DFT results

[DFT (PBEsol)] Ti3VSi8 [C222], Hf_Ti defect (site 2 of 2), on 1 of 6 sublattice sites: cell parameter a = 8.169 Å, b = 8.500 Å, c = 4.755 Å, mean distance between the dopant and its 10 nearest neighbours = 2.722 Å, ΔV/V (per-atom volumes) = 1.936 %
[PBE+D3(BJ)] 2H-tungsten(IV) selenide [P63/mmc], P_Se defect, on 1 of 16 sublattice sites: cell parameter a = 3.281 Å, c = 12.58 Å, mean distance between the dopant and its 3 nearest neighbours = 2.412 Å, ΔV/V (per-atom volumes) = -1.296 %
[DFT-LDA] InGa2As2Sb [P3m1], Bi substituting for Sb, 1 in 4: cell parameter a = 4.190 Å, c = 10.28 Å, mean distance between the dopant and its 4 nearest neighbours = 2.652 Å, ΔV/V (per-atom volumes) = 0.907 %
[DFT (PBEsol)] δ-MoN [P63mc]: cell parameter a = 5.680 Å, c = 5.614 Å; vs lab value: a = 5.725, c = 5.608 Å (hexagonal, superstructure cell with doubled axes)
[DFT (PBE)] L12 Fe3Pd [Pm-3m]: cell parameter a = 3.735 Å, ρ = 8.730 g/cc, nearest-neighbor distance averaged over all atoms = 2.641 Å, minimum interatomic distance = 2.641 Å; vs lab value: a = 3.818 Å (diffraction)
[PBE+D3(BJ)] TeI, Cl substituting for I (2-fold site) in a sheet, 1 in 16: cell parameter a = 8.023 Å, b = 9.828 Å, geometric thickness (center to center of the outermost atoms) = 4.783 Å, mean distance between the dopant and its 2 nearest neighbours = 2.894 Å, relative variation of the area per atom = -0.750 %
[DFT (PBE)] MgB2TiO6 [R-3]: cell parameter a = 4.684 Å, c = 14.76 Å
[DFT (PBEsol)] Ni4As3Se5 [R3], Pd substituting for Ni (next to 3 As and 3 Se), 1 in 8: cell parameter a = 8.240 Å, c = 10.13 Å, mean distance between the dopant and its 6 nearest neighbours = 2.504 Å, ΔV/V (per-atom volumes) = 2.008 %
[PBE+D3(BJ)] WMo3S6Se2 [P3m1], As_S defect (site 4 of 6), on 1 of 18 sublattice sites: cell parameter a = 3.188 Å, c = 24.36 Å, mean distance between the dopant and its 3 nearest neighbours = 2.536 Å, ΔV/V (per-atom volumes) = -0.046 %
[DFT (PBE)] GeSi2 [P1]: cell parameter a = 3.920 Å, b = 6.475 Å, c = 10.36 Å
[DFT (PBEsol)] Al2Cu [P-3m1], Li substituting for Cu, under +2% of biaxial strain in the (0001) plane ({111} on the underlying cubic axes), 1 in 9: cell parameter a = 2.889 Å, c = 6.145 Å, mean distance between the dopant and its 12 nearest neighbours = 2.742 Å, ΔV/V (per-atom volumes) = 0.739 %
[DFT-LDA] WSiC2 [P63mc], Bi substituting for Si, 25% Bi: cell parameter a = 3.121 Å, c = 11.77 Å, mean distance between the dopant and its 4 nearest neighbours = 2.455 Å, ΔV/V (per-atom volumes) = 9.657 %
[DFT (PBEsol)] C15 ZrMo2: cell parameter a = 7.533 Å; vs lab value: a = 7.588 Å (C15)
[DFT (PBEsol)] AgAuTe [Cmcm]: cell parameter a = 4.403 Å, b = 8.592 Å, c = 7.787 Å, ρ = 9.750 g/cc, nearest-neighbor distance averaged over all atoms = 2.693 Å, minimum interatomic distance = 2.689 Å
[DFT (PBE)] Co4GeSi3 [R3], Cu_Ge defect, on 1 of 4 sublattice sites: cell parameter a = 6.302 Å, c = 7.847 Å, mean distance between the dopant and its 13 nearest neighbours = 2.572 Å, ΔV/V (per-atom volumes) = -0.104 %
[DFT (PBE)] Ga4AlAs5 [R3m]: cell parameter a = 4.063 Å, c = 49.73 Å
[PBE+D3(BJ)] Hf2TiS6 [C2/m]: cell parameter a = 12.92 Å, b = 3.529 Å, c = 8.344 Å, ρ = 5.394 g/cc, nearest-neighbor distance averaged over all atoms = 2.472 Å, angle β between the conventional lattice vectors a and c = 104.8 °
[DFT (PBE)] Cu2MnSnS4 (copper manganese tin sulfide) [Fmm2]: cell parameter a = 7.792 Å, b = 7.793 Å, c = 10.89 Å, ρ = 4.309 g/cc, nearest-neighbor distance averaged over all atoms = 2.349 Å, average distance d_avg from Mn to the 4 nearest atoms = 2.397 Å; vs lab value: Cu2MnSnS4 (tetragonal, I-42m): density 4.38 g/cm³
[DFT (PBEsol)] ZrWCO [R3m]: cell parameter a = 3.135 Å, c = 16.41 Å
[DFT (PBEsol)] VGeSn [Fdd2]: cell parameter a = 5.148 Å, b = 8.992 Å, c = 8.722 Å, ρ = 7.972 g/cc, nearest-neighbor distance averaged over all atoms = 2.665 Å, minimum interatomic distance = 2.647 Å
[DFT (PBEsol)] Ge5Si [P21], B_Si defect, on 1 of 4 sublattice sites: cell parameter a = 5.564 Å, b = 5.577 Å, c = 8.824 Å, mean distance between the dopant and its 4 nearest neighbours = 2.134 Å, ΔV/V (per-atom volumes) = -3.582 %
[DFT (PBE)] LiAgF2 [I-42d]: cell parameter a = 5.192 Å, c = 8.205 Å, ρ = 4.588 g/cc, nearest-neighbor distance averaged over all atoms = 2.002 Å, minimum interatomic distance = 1.875 Å
[DFT-LDA] MgCd2Zn3O6 [P3m1], In_Cd defect (site 2 of 2), on 1 of 6 sublattice sites: cell parameter a = 3.298 Å, c = 16.30 Å, mean distance between the dopant and its 4 nearest neighbours = 2.063 Å, ΔV/V (per-atom volumes) = 0.289 %
[DFT (PBE)] InGaNAs [R3m]: cell parameter a = 3.807 Å, c = 18.77 Å